Simulation summary

In₃PAs₂ (I4̄m2) | MACE-MPA-0 (machine-learned potential) | G_VRH 23.10 GPa | aggregate Young's modulus Y (VRH) 61.18 GPa | elastic constant C11 95.31 GPa | elastic constant C12 29.97 GPa | elastic constant C13 48.96 GPa | elastic constant C33 75.76 GPa
MgCd₅S₃Se₃ (Pm) | MACE-MPA-0 (machine-learned potential) | G_VRH 14.30 GPa | aggregate Young's modulus Y (VRH) 38.81 GPa | Poisson's ratio (Voigt–Reuss–Hill average) 0.357 | vL (polycrystal) 3.743 km/s | speed of sound (shear waves, polycrystal) 1.764 km/s | θD^el 195.4 K
MgZnGe2O6 (Pmc21) | rigid-ion Morse (force field) | G_VRH 123.3 GPa | aggregate Young's modulus Y (VRH) 310.4 GPa | Poisson's ratio (Voigt–Reuss–Hill average) 0.258 | vL (polycrystal) 8.021 km/s | speed of sound (shear waves, polycrystal) 4.578 km/s | θD^el 719.3 K
zinc-blende GaAs (F-43m) | DFT (PBEsol) | G_VRH 43.06 GPa | aggregate Young's modulus Y (VRH) 107.0 GPa | elastic constant C11 109.5 GPa | elastic constant C12 49.31 GPa | elastic constant C44 54.77 GPa [experiment: shear modulus 46.6 GPa, Young's modulus 120 GPa (zincblende), C11 118.77 GPa (β-ZnS type, single crystal, 298 K), C12 53.8 GPa (cubic, single crystal), C44 59.4 GPa (at room temperature, on a single crystal)]
In₂GeHfO₇ (Cm) | MACE-MPA-0 (machine-learned potential) | G_VRH 40.00 GPa | aggregate Young's modulus Y (VRH) 107.1 GPa | Poisson's ratio (Voigt–Reuss–Hill average) 0.339 | vL (polycrystal) 5.181 km/s | speed of sound (shear waves, polycrystal) 2.557 km/s | θD^el 349.5 K
cubic cesium lead bromide | DFT (r2SCAN) | G_VRH 9.21 GPa | aggregate Young's modulus Y (VRH) 24.14 GPa | elastic constant C11 50.12 GPa | elastic constant C12 6.77 GPa | elastic constant C44 4.75 GPa [experiment: C44 2.45 GPa (at 420 K, by inelastic neutron scattering, on a single crystal); CsPbBr3 (Pnma): Young's modulus 15.8 GPa]
In₂Ga₃AlSb₆ (P3m1) | PET-OMAD-S+D3(BJ) (machine-learned potential) | G_VRH 23.26 GPa | aggregate Young's modulus Y (VRH) 60.52 GPa | elastic constant C11 85.87 GPa | elastic constant C12 34.77 GPa | elastic constant C13 29.46 GPa | elastic constant C33 96.54 GPa
Cd4Hg2SSe5 (P3m1) | Stillinger-Weber (force field) | G_VRH 27.77 GPa | aggregate Young's modulus Y (VRH) 71.33 GPa | elastic constant C11 94.68 GPa | elastic constant C12 37.74 GPa | elastic constant C13 33.32 GPa | elastic constant C33 97.53 GPa
CaFeCoSb2 (I-4m2) | PET-OMat-S (machine-learned potential) (remark: not the ground state) | G_VRH 28.19 GPa | aggregate Young's modulus Y (VRH) 74.77 GPa | elastic constant C11 112.9 GPa | elastic constant C12 35.03 GPa | elastic constant C13 61.89 GPa | elastic constant C33 106.2 GPa
CrTaC₂ (P4/mmm) | MACE-MPA-0 (machine-learned potential) | G_VRH 152.5 GPa | aggregate Young's modulus Y (VRH) 389.3 GPa | elastic constant C11 497.8 GPa | elastic constant C12 227.2 GPa | elastic constant C13 153.3 GPa | elastic constant C33 549.4 GPa
Pt₂GeSi (Pmc2₁) | MACE-MPA-0 (machine-learned potential) | G_VRH 52.45 GPa | aggregate Young's modulus Y (VRH) 142.4 GPa
tetragonal barium titanate | rigid-ion Morse (force field) (remark: doubtful) | G_VRH 87.73 GPa | aggregate Young's modulus Y (VRH) 223.1 GPa | Poisson's ratio (Voigt–Reuss–Hill average) 0.272 | vL (polycrystal) 6.806 km/s | speed of sound (shear waves, polycrystal) 3.812 km/s | θD^el 539.6 K [experiment: shear modulus 37 GPa (298 K), Young's modulus 118 GPa (ceramic), Poisson's ratio 0.31 (polycrystal), longitudinal speed of sound 5470 m/s (298 K, poled ceramic, along poling axis, constant D (piezoelectrically stiffened)), transverse speed of sound 3160 m/s (298 K, poled ceramic, constant D (piezoelectrically stiffened))]
InGa₃Te₄ (P3m1) | PET-MAD-S 1.6+D3(BJ) (machine-learned potential) | G_VRH 17.31 GPa | aggregate Young's modulus Y (VRH) 43.13 GPa | elastic constant C11 69.74 GPa | elastic constant C12 19.85 GPa | elastic constant C13 9.63 GPa | elastic constant C33 45.19 GPa
lonsdaleite silicon | GFN1-xTB (tight binding) | G_VRH 44.85 GPa | aggregate Young's modulus Y (VRH) 114.0 GPa | energy difference ΔE relative to the diamond-type (A4) structure 17.49 meV/atom | Poisson's ratio (Voigt–Reuss–Hill average) 0.271 | Vickers hardness predicted by an empirical model 6.773 GPa [experiment: Si (Fd-3m): shear modulus 65.97 GPa (298 K), Poisson's ratio 0.28 (298 K), Vickers hardness 12 GPa; Si (phase not stated): Young's modulus 160 GPa (membrane material)]
cubic perovskite GeTiO₃ | DFT (PBEsol) | G_VRH 88.37 GPa | aggregate Young's modulus Y (VRH) 230.8 GPa | elastic constant C11 347.7 GPa | elastic constant C12 123.4 GPa | elastic constant C44 75.30 GPa
MgTiO₃ (magnesium titanate) (C2/c) | rigid-ion Morse (force field) | G_VRH 40.81 GPa | aggregate Young's modulus Y (VRH) 103.0 GPa | Poisson's ratio (Voigt–Reuss–Hill average) 0.262 | vL (polycrystal) 6.165 km/s | speed of sound (shear waves, polycrystal) 3.500 km/s | θD^el 506.3 K [experiment: MgTiO3 (R-3): Debye temperature 687 K (from elastic constants, from the density and sound velocities measured by Liebermann); MgTiO3 (ilmenite structure, R-3): longitudinal speed of sound 8.38 km/s (polycrystal), transverse speed of sound 4.49 km/s (polycrystal)]